* HfO₈Ti₂W (C2/m): r2SCAN meta-GGA lattice constant a 9.394 Å, b-axis lattice constant 6.113 Å, c-axis length 4.685 Å
* Pt3Ag (P-6m2), Au substituting for Ag, 1 in 9: r2SCAN meta-GGA lattice constant a 2.761 Å, c-axis length 9.514 Å, mean dopant-site bond length (CN = 12) 2.826 Å, relative change in volume per atom 0.104 %
* InSbTe₂ (R3m), Se_Te defect (site 1 of 2), 1 in 14: r2SCAN meta-GGA lattice constant a 4.356 Å, c-axis length 24.32 Å, mean dopant-site bond length (CN = 6) 3.028 Å, relative change in volume per atom -0.591 %
* LiAgAl2Se4 (I-42m): r2SCAN meta-GGA lattice constant a 5.541 Å, c-axis length 12.36 Å
* B₂Mo₃ (P4/mbm), Co_Mo defect (12-fold site), 1 in 18: r2SCAN meta-GGA lattice constant a 5.978 Å, c-axis length 3.139 Å, mean dopant-site bond length (CN = 12) 2.584 Å, relative change in volume per atom -1.628 %
* Ag₂AuMg₃ (P3̄m1): r2SCAN meta-GGA lattice constant a 4.646 Å, c-axis length 11.41 Å
* YNi4Ga6 (P-6m2): r2SCAN meta-GGA lattice constant a 6.867 Å, c-axis length 3.897 Å
* BaCo₂N₂ (I4/mcm), C_N defect, 1 in 12: r2SCAN meta-GGA lattice constant a 6.032 Å, c-axis length 9.042 Å, mean dopant-site bond length (CN = 3) 1.800 Å, relative change in volume per atom 0.507 %
* Al₂In₆P₅Sb₃ (Pm), Cd_In defect (site 5 of 6), 1 in 12: r2SCAN meta-GGA lattice constant a 7.390 Å, b-axis lattice constant 4.217 Å, c-axis length 14.29 Å, mean dopant-site bond length (CN = 4) 2.605 Å, relative change in volume per atom -0.627 %
* MgO (Fm-3m), Pb substituting for Mg, 1 in 27: HSE06 hybrid DFT lattice constant a 4.258 Å, mean dopant-site bond length (CN = 6) 2.336 Å, relative change in volume per atom 4.085 %
* epsilon-In₂S₃, Bi_In defect, 1 in 16: r2SCAN meta-GGA lattice constant a 6.633 Å, c-axis length 17.82 Å, mean dopant-site bond length (CN = 6) 2.775 Å, relative change in volume per atom 1.497 %
* Ag₂Cu (C2/m), Cd_Ag defect (site 3 of 3), 1 in 24: r2SCAN meta-GGA lattice constant a 4.094 Å, b-axis lattice constant 4.105 Å, c-axis length 16.64 Å, mean dopant-site bond length (CN = 12) 2.918 Å, relative change in volume per atom 0.409 %
* CoIn2 (Fddd): r2SCAN meta-GGA lattice constant a 5.167 Å, b-axis lattice constant 9.467 Å, c-axis length 17.68 Å, density 8.862 g/cm3, mean nearest-neighbor separation 2.658 Å, shortest interatomic contact 2.653 Å; vs measured: a = 5.3, b = 9.405, c = 17.858 Å (295 K, X-ray diffraction, on the paper's own axes), density 8.68 g/cm³ (CuMg2 type)
* AlB2-type TaB2 (P6/mmm), O substituting for B, 1 in 16: r2SCAN meta-GGA lattice constant a 3.123 Å, c-axis length 3.348 Å, mean dopant-site bond length (CN = 3) 1.853 Å, relative change in volume per atom 2.913 %
* AgBaSSe₂Y (Cmcm): r2SCAN meta-GGA lattice constant a 4.241 Å, b-axis lattice constant 14.06 Å, c-axis length 10.49 Å
* As₃Ra (C2/m), K_Ra defect, 1 in 8: r2SCAN meta-GGA lattice constant a 10.45 Å, b-axis lattice constant 7.841 Å, c-axis length 6.281 Å, mean dopant-site bond length (CN = 10) 3.582 Å, relative change in volume per atom -0.696 %
* HfNbZn₈Zr₂ (Cm): r2SCAN meta-GGA lattice constant a 8.877 Å, b-axis lattice constant 5.125 Å, c-axis length 8.913 Å
* body-centered cubic W, La_W defect, 6.25% La: r2SCAN meta-GGA lattice constant a 3.202 Å, mean dopant-site bond length (CN = 8) 2.811 Å, relative change in volume per atom 3.200 %
* In₅Rh (Pmma), Zn_In defect (site 1 of 4), 1 in 20: r2SCAN meta-GGA lattice constant a 8.874 Å, b-axis lattice constant 4.095 Å, c-axis length 7.347 Å, mean dopant-site bond length (CN = 2) 2.603 Å, relative change in volume per atom -1.899 %
* AuGa₂PdSr (Cmme): DFT (PBEsol) lattice constant a 6.178 Å, b-axis lattice constant 6.191 Å, c-axis length 10.56 Å
* LaPtSn₂ (P2₁/m), Al_Sn defect (site 1 of 3), 1 in 16: r2SCAN meta-GGA lattice constant a 4.705 Å, b-axis lattice constant 9.525 Å, c-axis length 9.094 Å, mean dopant-site bond length (CN = 3) 2.580 Å, relative change in volume per atom -1.010 %
* Y6ZnSe5 (C2/m): r2SCAN meta-GGA lattice constant a 7.106 Å, b-axis lattice constant 12.28 Å, c-axis length 7.088 Å
* LaO₄V (P2₁/c), Ce_La defect, 1 in 4: DFT (PBEsol) lattice constant a 6.646 Å, b-axis lattice constant 7.225 Å, c-axis length 8.299 Å, mean dopant-site bond length (CN = 9) 2.547 Å, relative change in volume per atom -0.805 %
* HfNiSi₂Ta (C2/m): r2SCAN meta-GGA lattice constant a 9.448 Å, b-axis lattice constant 3.814 Å, c-axis length 9.232 Å, density 10.74 g/cm3, mean nearest-neighbor separation 2.402 Å, conventional unit-cell parameter β 118.2 degrees